Computed values

InGa5P3As3 (P3m1), at a pressure of 3 GPa by GGA-PBE -> volume strain ε_V -4.091 %
Nb3Hf2C2N3 (Imm2) by WC -> electronic DOS in a window of about ±0.2 eV centered on the Fermi energy 0.412 states/eV per atom
ordered Hf0.5Zr0.5N (P4/nmm), strained +3.6% in shear between [100] and [001] by vdW-DF-C09 -> electronic DOS in a window of about ±0.2 eV centered on the Fermi energy 0.295 states/eV per atom
K3TaNb2O9 (Cm) by GGA-PBEsol -> electron effective mass m* 0.51 m0
BiI3 (P-3), biaxially strained by +3.6% in the (0001) plane by HSE06@PBE -> computed VBM–CBM gap 3.02 eV; vs measured: unstrained BiI3 (R-3): band gap 1.7 eV
HfWN2 (P-6m2) by GGA-PBE -> electronic DOS in a window of about ±0.2 eV centered on the Fermi energy 0.291 states/eV per atom, mean Fermi speed 2.696 10⁵ m/s
Cu2CdSiSe4 (I-4), biaxially strained by +2.4% in the (001) plane by GGA-PBEsol -> ε_zz (z normal to the (001) plane) -3.223 %
Hf2ZrSiO8 (P-4m2) by SevenNet-l3i5 (machine-learned potential) -> formation enthalpy -2.95 eV per atom
ordered Sn0.25Si0.75C (P-43m), biaxially strained by -0.5% in the (111) plane by GW (G₀W₀@PBE) -> computed smallest valence-to-conduction band gap at the same k-point 2.459 eV
ordered Si0.5Ge0.5 (Pmm2), (001) plane strained biaxially by +2.4%, remaining dimensions unchanged by PET-OMat-S (machine-learned potential) (remark: without LO-TO splitting) -> highest phonon wavenumber at q = 0 (without LO–TO splitting) 433 cm^-1; vs measured: Si0.5Ge0.5 (diamond-type random alloy, Fd-3m): highest zone-centre phonon 490 cm⁻¹ (film, 300 K, Raman scattering)
FeCoNi (P2/m), -1.6% uniaxial strain along [001] by GGA-PBE -> electronic DOS in a window of about ±0.2 eV centered on the Fermi energy 0.816 states/eV per atom, spin polarization around the Fermi energy -62.14 %, max. atomic spin moment m_s 2.638 μB, total energy per atom referenced to zero strain 2.989 meV per atom, uniaxial tensile stress (negative in compression) -5.279 GPa
LiC (Immm) by GGA-PBEsol -> directional harmonic mean hole mass ⟨1/m_h*⟩⁻¹ 1.795 m0
Cr4C3N (Pm-3m), on the lattice of Nb4C3N by GGA-PBEsol -> mean nearest-neighbour (NN) spacing 2.216 angstrom, average Cr-site bond length (6 nearest neighbors) 2.216 angstrom
ordered Hf0.5Ti0.5O2 (Pc), +1.5% strain along the [001] axis, no transverse cell relaxation by GGA-PBEsol (remark: doubtful) -> electron effective mass m* 2.70 m0
BaPbZr2O6 (P4/mmm), biaxially strained by +0.5% in the (001) plane by GGA-PBE -> computed smallest valence-to-conduction band gap at the same k-point 3.368 eV
ordered GeS0.5Se0.5, sheet, strained +4% along both in-plane axes by HSEsol -> computed smallest valence-to-conduction band gap at the same k-point 1.826 eV
Ti (Fm-3m) by DFT-LDA -> c44 53.96 GPa, isotropic Poisson ratio (VRH) 0.388, longitudinal acoustic velocity (polycrystalline average) 5.784 km/s, isotropic aggregate V_S 2.470 km/s, Debye temperature from elastic constants 329.1 K; vs measured: Ti (P63/mmc): Poisson's ratio 0.34 (>99% purity), longitudinal speed of sound 5.99 km/s (298 K), transverse speed of sound 3.19 km/s (polycrystal); Ti (hexagonal, P63/mmc): Debye temperature 426 K (approximate)
TaNbMo2As4 (Pm), -2.4% biaxial strain in the (001) plane by GGA-PBE -> longest Ta bond length in the first coordination shell 2.777 angstrom, ε_zz (z normal to the (001) plane) 2.402 %
SrHgPBr (Pmm2), uniaxial [010] strain of +2% by revPBE+D3(BJ) -> computed smallest valence-to-conduction band gap at the same k-point 0.986 eV
SrTi3O6 (P4/mmm) by MACE-MPA-0 (machine-learned potential) -> lowest zone-center optical phonon frequency (negative if imaginary) -185.7 cm^-1
MgCdCr3O8 (P6_3mc) by PBE+U -> formation enthalpy -2.10 eV per atom
Sn2ZrTiO4S2 (I4mm) by r²SCAN -> directional harmonic mean hole mass ⟨1/m_h*⟩⁻¹ 0.353 m0
MnCoPt3Ni3 (P4mm) by GGA-PBEsol -> unit-cell edge length a 3.728 angstrom, c-axis lattice parameter 7.244 angstrom, mass density 14.44 g/cm³, mean nearest-neighbour (NN) spacing 2.539 angstrom
Sc5InN6 (C2/m) by GGA-PBE -> V/N 11.8 Å³/atom
EuIr2In9 (P6/mmm) by PBE+U -> unit-cell edge length a 9.023 angstrom, c-axis lattice parameter 4.273 angstrom
α-Si3N4 (P31c), biaxially strained by -0.75% in the (0001) plane by GGA-PBE -> electron effective mass m* 0.71 m0; vs measured: Si3N4 (amorphous): electron mass 0.5 m_e (film, approximate value)
HfZrNbN3 (P3m1), uniaxial [0001] strain of +4.5% by PW91 -> V/N 11.8 Å³/atom
NaLiMn3O6 (C2), uniaxial [100] strain of +1% by GGA-PBEsol -> longest Mn bond length in the first coordination shell 2.193 angstrom, ⟨ε_⊥⟩ -0.172 %
SrHf5 (P2/m) by GGA-PBEsol -> electronic DOS in a window of about ±0.2 eV centered on the Fermi energy 1.231 states/eV per atom
PdIn4 (Ccce) by DFT-LDA (remark: doubtful: it includes the strain energy of another functional's geometry) -> formation enthalpy -0.18 eV per atom
HfMnPb2Si2 (C2/m) by SCAN -> computed VBM–CBM gap 0.00 eV
MoC (P6_3mc) by PET-MAD-S 1.6 (machine-learned potential) -> V/N 12.0 Å³/atom